Calculated properties

PBE0 predicts that ilmenite FeTiO₃ [No. 148] has a site-resolved spin magnetic moment of Fe of 3.43 Bohr magnetons. Measurements on it find an ordered moment of 4 μB (for Fe, approximate, neutron diffraction). rev-vdW-DF2 gives rutile FeF2 [P42/mnm] a site-resolved spin magnetic moment of Fe of 3.30 Bohr magnetons. As measured, FeF2 (P42/mnm) has an ordered moment of 4.05 μB (rutile, powder, for Fe, neutron diffraction).